DFT results

AuIn (space group P4/mmm, No. 123) was studied in DFT (PBEsol) (remark: doubtful), where its mean carrier speed at the Fermi energy equals 10.13 10⁵ m/s.
PtCoOSe (space group R3m, No. 160) was studied in optB88-vdW, where its mean carrier speed at the Fermi energy equals 3.233 10⁵ m/s.
Within DFT (PBEsol), TiPtZn<sub>2</sub> (space group Fm-3m, No. 225) is found to have a mean carrier speed at the Fermi energy of 2.111 10⁵ m/s.
ZrCrN<sub>2</sub> (space group P-6m2, No. 187) was studied in SCAN, where its mean carrier speed at the Fermi energy equals 1.742 10⁵ m/s.
Within LAK, Nb<sub>2</sub>CuAl (space group Pmmm, No. 47) ((001) in-plane biaxial strain of +1%, no out-of-plane cell relaxation) (remark: doubtful) is found to have a mean carrier speed at the Fermi energy of 3.731 10⁵ m/s.
AgAuCuBi (space group P3m1, No. 156) was studied in AM05 (remark: doubtful), where its mean carrier speed at the Fermi energy equals 8.885 10⁵ m/s.
Within DFT (PBEsol), TiFe (space group Pm-3m, No. 221) (remark: doubtful) is found to have a mean carrier speed at the Fermi energy of 4.111 10⁵ m/s.
L12 YTl<sub>3</sub> was studied in DFT (r2SCAN), where its mean carrier speed at the Fermi energy equals 6.997 10⁵ m/s, its G<sub>Hill</sub> equals 17.67 GPa, its Young's modulus E in the Hill approximation equals 47.80 GPa, its second-order elastic constant C<sub>11</sub> equals 72.55 GPa, its second-order elastic constant C<sub>12</sub> equals 45.07 GPa and its second-order elastic constant C<sub>44</sub> equals 20.90 GPa.
Within LAK, PdAgCuIn (space group P3m1, No. 156) (remark: doubtful) is found to have a mean carrier speed at the Fermi energy of 8.160 10⁵ m/s.
NbN (space group Fm-3m) was studied in DFT (PBEsol), where its mean carrier speed at the Fermi energy equals 9.002 10⁵ m/s, its G<sub>Hill</sub> equals 136.9 GPa, its Young's modulus E in the Hill approximation equals 361.7 GPa, its energy difference ΔE with respect to the P63/mmc phase equals 151.2 meV/atom, its Poisson's ratio (Hill) equals 0.321 and its longitudinal wave speed c<sub>L</sub> in a polycrystal equals 7.830 km/s. In experiments on it, the shear modulus is 165 GPa (Voigt average of elastic constants measured by neutron scattering), the Young's modulus is 360 GPa (cubic, 298 K) and the Poisson's ratio is 0.26 (sound velocity). In experiments on NbN (hexagonal epsilon-NbN, P63/mmc), the longitudinal speed of sound is 8.77 km/s (ceramic, 300 K, ultrasonic interferometry).
Within DFT (r2SCAN), CaSnBi2 (space group P4/mmm) (remark: doubtful) is found to have a mean carrier speed at the Fermi energy of 8.510 10⁵ m/s.
Within DFT (PBEsol), arsenic (As) (space group Pm-3m, No. 221) is found to have a mean carrier speed at the Fermi energy of 16.41 10⁵ m/s.